Simulation summary

1. TaNb$_{2}$C$_{3}$ (P2/m): r2SCAN atomic volume 11 Å3/atom
2. CoPdNi2 (C2/m): PBEsol atomic volume 12 Å3/atom
3. MgO (Fm-3m): PET-OMAD-S (machine-learned potential) atomic volume 9 Å3/atom; vs experimental value: volume 9.34 Å³/atom (296 K, diffraction)
4. CdZn3O4 (P3m1): PBE+U atomic volume 13 Å3/atom
5. Al3P2As (Imm2): PET-MAD-S 1.6 (machine-learned potential) atomic volume 21 Å3/atom
6. LuMn$_{6}$GaGe$_{5}$ (P6mm): PBE atomic volume 14 Å3/atom
7. VO$_{2}$(B): PET-OMat-S (machine-learned potential) atomic volume 12 Å3/atom; vs experimental value: volume 11.42 Å³/atom (diffraction)
8. Mg$_{3}$HgZn$_{2}$O$_{6}$ (P3m1): PBEsol atomic volume 13 Å3/atom
9. L21 Co$_{2}$ZrGa: r2SCAN atomic volume 14 Å3/atom
10. YScN2 (C2/m), +1.6% uniaxial strain along [100]: PW91 atomic volume 13 Å3/atom
11. Mn2Ni2N (Cmmm), at 6 GPa: MACE-MPA-0 (machine-learned potential) atomic volume 11 Å3/atom
12. Cu4InGa3O8 (P-3m1), +1% biaxial strain in the (10-10) plane: PBEsol atomic volume 12 Å3/atom
13. SnSiGe$_{2}$ (P3m1), 3 GPa: MACE-MPA-0 (machine-learned potential) atomic volume 24 Å3/atom
14. C (R$\bar{3}$): revPBE atomic volume 6 Å3/atom; vs experimental value: C (Fd-3m): volume 5.67 Å³/atom (293 K, diffraction)
15. Mg$_{3}$Cu$_{2}$O$_{4}$Cl$_{2}$ (I4/mmm): LDA atomic volume 12 Å3/atom
16. Pb$_{3}$Se$_{2}$Te (P$\bar{3}$m1): r2SCAN atomic volume 31 Å3/atom
17. MnFe$_{2}$Pt (Pmm2), under uniaxial strain of +3% in the [010] direction: PBE atomic volume 14 Å3/atom
18. hcp Au (P63/mmc): PBEsol atomic volume 17 Å3/atom; vs experimental value: volume 17.77 Å³/atom (diffraction)
19. rock salt AgI: PBE+D3(BJ)+SOC atomic volume 27 Å3/atom; vs experimental value: AgI (P6mm): volume 34.45 Å³/atom (diffraction)
20. MnCoSi (Pnma): PBEsol (remark: doubtful) atomic volume 12 Å3/atom; vs experimental value: volume 12.27 Å³/atom (diffraction)
21. WMoN2 (Pmc21), -1.6% biaxial strain in the (010) plane: WC atomic volume 10 Å3/atom
22. SnSi$_{5}$C$_{6}$ (Cm): PBE atomic volume 11 Å3/atom
23. Sb (Pm$\bar{3}$m), 4.5 GPa: PET-OMAD-S (machine-learned potential) atomic volume 27 Å3/atom; vs experimental value: Sb (Pm-3m) at ambient pressure: volume 31.55 Å³/atom (diffraction)
24. Sr2HfNbO6 (P4/mmm): PBEsol atomic volume 13 Å3/atom